FeNi2 [I41/amd] by GGA-PBEsol => heat of formation -0.06 eV/atom
Cu4Hg2SnGeS8 [Amm2] by GGA-PBEsol => heat of formation -0.33 eV/atom
monoclinic Al<sub>3</sub>GaIn<sub>6</sub>P<sub>10</sub> [Pm] by SOGGA => heat of formation -0.25 eV/atom
AlB2-type magnesium diboride by GGA-PBEsol => heat of formation -0.13 eV/atom [experiment: formation enthalpy -55.66 kJ/mol (calorimetry)]
hexagonal AsSc<sub>2</sub>Te [P6<sub>3</sub>/mmc] by r²SCAN => heat of formation -1.57 eV/atom
tetragonal GeScTe [P4/nmm] by GGA-PBEsol => heat of formation -0.87 eV/atom
monoclinic InPRb [C2/m] by r²SCAN => heat of formation -0.53 eV/atom
orthorhombic Br<sub>4</sub>Cs<sub>3</sub>F<sub>4</sub>Rb [Amm2] by PET-MAD-S 1.6 (machine-learned potential) => heat of formation -2.05 eV/atom
trigonal BaGa<sub>2</sub>Pt<sub>2</sub>Sr [P-3m1] by r²SCAN => heat of formation -0.87 eV/atom
orthorhombic Ti<sub>2</sub>O<sub>3</sub> (titanium(III) oxide) [Pbcn] by GGA-PBEsol => heat of formation -2.95 eV/atom [experiment: Ti2O3 (R-3c): formation enthalpy -1520.8 kJ/mol (298 K)]
Mn2Fe3Co2 [C2/m] by GGA-PBEsol => heat of formation 0.07 eV/atom
orthorhombic CGe<sub>5</sub>Si [Imm2] by MACE-MPA-0 (machine-learned potential) => heat of formation 0.29 eV/atom
tetragonal InSe<sub>4</sub>Sn<sub>3</sub> [P4/mmm] by BEEF-vdW (remark: doubtful: it includes the strain energy of another functional's geometry) => heat of formation -0.43 eV/atom
trigonal N<sub>6</sub>STe<sub>2</sub>Zr<sub>6</sub> [P-31m] by WC (remark: doubtful: it includes the strain energy of another functional's geometry) => heat of formation -1.82 eV/atom
triclinic Cs4KRb3Cd8Sb4As4 [P1, No. 1] by HSE => heat of formation -0.47 eV/atom
orthorhombic In<sub>4</sub>IrSr [Pmma] by r2SCAN+rVV10 (remark: doubtful: it includes the strain energy of another functional's geometry) => heat of formation -0.48 eV/atom